Simulation summary

SiSn [P3m1, #156], (112̄0) in-plane biaxial strain of -1% by DFT-PBEsol → a 4.183 Å, lattice constant c 10.39 Å, mass density 4.604 g/cm³, mean NN distance 2.505 Å, shortest Si nearest-neighbour distance 2.340 Å, maximum first-shell Si–neighbour separation r_max 2.577 Å
MoSSe, two-dimensional (2D) nanosheet by rSCAN → theoretical electronic band gap 1.6 eV
platinum(IV) sulfide [Pa3̄, #205] by PBE+D3(BJ) → density of states within about 0.4 eV of the Fermi energy 0.643 states/eV per atom, Voigt–Reuss–Hill shear modulus 47.73 GPa, Young's modulus E in the Hill approximation 129.3 GPa, relative energy vs. the P63mc polymorph 202.9 meV/atom
SnGe₇Si₂ [R3m, #160] by GFN1-xTB (tight binding) → lowest zone-center optical phonon frequency (negative if imaginary) 30.12 cm^-1
B1 lead(II) selenide by DFT-PBEsol → theoretical direct band gap 0.172 eV; vs experiment: smallest direct gap 0.29 eV (rocksalt, 300 K, direct)
Ca2BVO6 [R3] by DFT-PBEsol → theoretical direct band gap 2.913 eV
KLaTi₂O₆ [P4/mmm, #123] by DFT-PBEsol → enthalpy of formation -3.2 eV per atom
AlTaO4 [Cmmm] by DFT-PBE → ε(0) 51
IrPt₂NiSi₄ [Pm, #6] by PET-OMat-S (machine-learned potential) → volume per atom 14 Å³/atom
Zn₃Ga [Immm, #71], (001) in-plane biaxial strain of +1% by DFT-PBE → density of states within about 0.2 eV of the Fermi energy 0.296 states/eV per atom, mean carrier speed at the Fermi energy 12.90 10⁵ m/s, average in-plane stress (tensile positive) 1.058 GPa
Hf2ZrSe6 [P-3m1], +1.6% biaxial strain in the (0001) plane, other dimensions held by HSE06@PBE → theoretical electronic band gap 1.1 eV
V₃Re [P4/mmm, #123] by PET-OMat-S (machine-learned potential) → enthalpy of formation -0.3 eV per atom
BAl₆PAs₆ [Imm2, #44] by DFT-PBE → enthalpy of formation -0.3 eV per atom
TiTaGe₂ [Pmm2, #25] by PW91 → density of states within about 0.2 eV of the Fermi energy 0.479 states/eV per atom, mean carrier speed at the Fermi energy 5.453 10⁵ m/s
manganese(II) telluride [P6₃/mmc, #194], under an applied pressure of 3 GPa by DFT-PBE → density of states within about 0.2 eV of the Fermi energy 0.803 states/eV per atom, mean carrier speed at the Fermi energy 3.959 10⁵ m/s, spin polarization near EF -21.43 %, highest spin moment of any atom 3.729 Bohr magnetons, relative enthalpy ΔH (vs. zincblende) -187.9 meV/atom; vs experiment: MnTe (NiAs type, P63/mmc) at ambient pressure: ordered moment 5 μB (for Mn)
AgCuNiSn [F4̄3m, #216] by PET-OMat-S (machine-learned potential) (remark: without LO-TO splitting) → highest optical phonon frequency at Γ 174 cm^-1
PdPtNi₆ [P4/mmm, #123] by WC (remark: doubtful: it includes the strain energy of another functional's geometry) → enthalpy of formation 0.0 eV per atom
hafnium germanate [Cmmm, #65] by HSE06@PBE → theoretical direct band gap 3.223 eV
double perovskite strontium nickel molybdate [I4/m, #87] by DFT-PBEsol → volume per atom 12 Å³/atom; vs experiment: volume 12.16 Å³/atom (diffraction)
3R-tungsten disulphide, (0001) plane strained biaxially by -2.25%, remaining dimensions unchanged by HSE06@PBE → theoretical electronic band gap 1.3 eV; vs experiment: unstrained WS2 (3R, R3m): optical gap 2.07 eV
Fe₂Ni [I4/mmm, #139], (001) in-plane biaxial strain of +0.8% by DFT-PBE → density of states within about 0.2 eV of the Fermi energy 0.815 states/eV per atom, mean carrier speed at the Fermi energy 3.507 10⁵ m/s, spin polarization near EF -46.82 %, highest spin moment of any atom 2.572 Bohr magnetons, E(ε) − E(0) 1.012 meV/atom, average in-plane stress (tensile positive) 1.909 GPa
Zr₆CN₅ [P2/m, #10], +3.6% strain along the [100] axis, no transverse cell relaxation by PET-OMat-S (machine-learned potential) → E(ε) − E(0) 19.07 meV/atom, σ (uniaxial, tension positive) 13.33 GPa
RuCuNb2 [P4/mmm] by PET-OMat-S (machine-learned potential) → Voigt–Reuss–Hill shear modulus 55.87 GPa, Young's modulus E in the Hill approximation 152.6 GPa, C11 255.1 GPa, C12 146.5 GPa, C13 173.5 GPa, C33 207.6 GPa
CsTlF₂ [P4/mmm, #123] by mBJ → mh* (harmonic average over directions) 0.863 m_e